Calculated properties

| crystal | space group | case | functional | remark | result | experiment |
|---|---|---|---|---|---|---|
| niobium tungsten molybdenum sulfide (NbW2MoS8) | #25 | - | GFN1-xTB (tight binding) | - | bulk modulus 56 GPa | - |
| BSi2N | #25 | - | DFT-PBE | - | volume 11 Å³/atom | - |
| vanadium tin sulfide (VSn2S6) | - | ultrathin sheet, strained +2% along both in-plane axes | DFT-PBE | - | magnetic moment 0.1 μB/atom | - |
| Mn-Pt compound Mn3Pt | #194 | uniaxial strain ∥ [1-100]: +1.5% | DFT-PBE | doubtful: it includes the strain energy of another functional's geometry | energy relative to the unstrained cell -5.039 meV/atom | - |
| calcium hafnium hydride (CaHfH6) | #12 | keeping the SrHfH6 lattice | DFT (LDA) | - | mean distance to the nearest neighbour 2.026 Å; mean distance from the Ca site to its 8 nearest neighbours 2.295 Å | - |
| HfZrGe2O8 | #82 | - | DFT-PBEsol | doubtful | hole mass (harmonic mean over directions) 1.399 m_e | - |
| indium gallium zinc oxide (InGaZnO4) | #160 | uniaxial strain ∥ [1-100]: +0.75% | DFT-PBE | - | theoretical smallest direct gap 1.065 eV | unstrained InGaZnO4 (R-3m): band gap = 3.5 eV (single crystal) |
| Co-Cu-Al compound CoCu3Al3 | #160 | -1.2% biaxial strain parallel to (0001) | DFT-PBEsol | - | lattice constant a 2.661 Å; lattice constant c 42.46 Å; density 6.324 g/cm³; mean distance to the nearest neighbour 2.506 Å; shortest distance from Cu to its first shell of neighbours 2.540 Å; longest distance from Cu to its first shell of neighbours 2.661 Å | - |
| ordered Hf0.5Zr0.5O2 | #115 | -1.5% biaxial strain parallel to (100) | WC | - | energy relative to the unstrained cell 4.985 meV/atom; mean in-plane stress, positive in tension -4.942 GPa | - |
| ordered PtGe0.5Si0.5 | #11 | +0.5% biaxial strain parallel to (001) | DFT-PBEsol | - | lattice constant a 5.680 Å; lattice constant b 3.655 Å; lattice constant c 6.003 Å; density 13.08 g/cm³; mean distance to the nearest neighbour 2.440 Å; shortest distance from Pt to its first shell of neighbours 2.405 Å | - |
| iron tantalum oxide (FeTaO4) | #22 | uniaxial strain ∥ [100]: +1.6% | DFT-PBEsol | - | theoretical band gap 1.0 eV | - |
| gallium arsenide (GaAs) | - | +4.5% shear, axes [110] and [001] | PBE+D3 | - | lowest optical phonon at the zone centre (negative if imaginary) 256.6 cm⁻¹ | - |
| copper cobalt tin selenide (Cu2CoSnSe4) | #42 | - | PET-OMat-S (machine-learned potential) | - | volume 23 Å³/atom | Cu2CoSnSe4 (I-42m): volume = 22.72 Å³/atom (diffraction) |
| Cu2NF | P-4m2 | at 10 GPa | DFT-r2SCAN | - | density of states within about 0.2 eV of the Fermi level 0.296 states/eV per atom; mean Fermi velocity 3.742 10⁵ m/s | - |
| PbSiGe2 | #156 | +3% biaxial strain parallel to (0001) | DFT-PBE | - | density of states within about 0.2 eV of the Fermi level 0.153 states/eV per atom | - |
| Ti-Cu-Ni-Al compound Ti2CuNiAl8 | #123 | - | DFT-PBEsol | - | density of states within about 0.4 eV of the Fermi level 0.785 states/eV per atom; spin polarisation near the Fermi level -4.93 %; largest spin moment on one atom 0.197 μB | - |
| Ga2Se2Te | - | ultrathin sheet, keeping the Sb2Se2Te lattice | CHGNet 0.3.0 (machine-learned potential) | without LO-TO splitting | highest zone-center phonon 197 cm-1 | - |
| ordered Ge2.5Si0.5N4 | #166 | +1% biaxial strain parallel to (0001) | DFT-PBEsol | - | volume 10 Å³/atom | - |
| hafnium niobium nitride (HfNb3N4) | #15 | - | PW91 | doubtful: it includes the strain energy of another functional's geometry | energy relative to the Imm2 order -5.957 meV/atom | - |
| Zr3TiO8 | Pmm2 | - | r²SCAN0 | - | theoretical band gap 5.3 eV | - |
| FeNi2 | Cmmm | - | MACE-MPA-0 (machine-learned potential) | - | energy relative to the I4/mmm order -15.15 meV/atom | - |
| beryllium magnesium oxide (Be3MgO4) | #121 | - | revPBE | doubtful | hole mass (harmonic mean over directions) 1.081 m_e | - |
| LaCrTeO6 | #162 | - | DFT-PBEsol | - | magnetic moment 0.2 μB/atom | - |
| ordered Hf0.5Ti0.5S2 | #115 | - | DFT-PBE | doubtful: the gap is so narrow that the bands may be inverted | hole mass (harmonic mean over directions) 0.281 m_e | - |
| cesium aluminum selenide (CsAlSe2) | #227 | - | DFT-PBEsol | doubtful | mean electronic relative permittivity 4.765; long-wavelength refractive index (mean over directions) 2.183 | - |
| Hf4SiC | #74 | - | DFT-PBEsol | - | formation energy -0.4 eV/atom | - |
| NiAs-type PtSb | P63/mmc | -2% biaxial strain in the (0001) plane | DFT-PBE | - | volume 21 Å³/atom | unstrained PtSb (P63/mmc): volume = 20.10 Å³/atom (diffraction) |
| PdNiSi2 | P21/m | +0.75% biaxial strain in the (001) plane | DFT-PBEsol | - | volume 13 Å³/atom | - |
| MgCAg3 | Pm-3m | - | DFT-PBE | - | density 7.258 g/cm³; mean distance to the nearest neighbour 2.356 Å; lattice constant a 4.351 Å; mean distance from the Ag site to its 2 nearest neighbours 2.175 Å | - |
| hafnium molybdenum nitride (Hf2Mo3N5) | #139 | - | DFT-PBE | doubtful | density of states within about 0.2 eV of the Fermi level 0.508 states/eV per atom | - |
| lead silicide (PbSi3) | #160 | - | DFT-r2SCAN | - | density of states within about 0.2 eV of the Fermi level 0.071 states/eV per atom | - |
| chromium niobium sulfide (CrNbS4) | - | ultrathin sheet, keeping the CrNbSe4 lattice | DFT-PBE | - | density of states within about 0.2 eV of the Fermi level 0.359 states/eV per atom; spin polarisation near the Fermi level 54.20 %; largest spin moment on one atom 2.505 μB | - |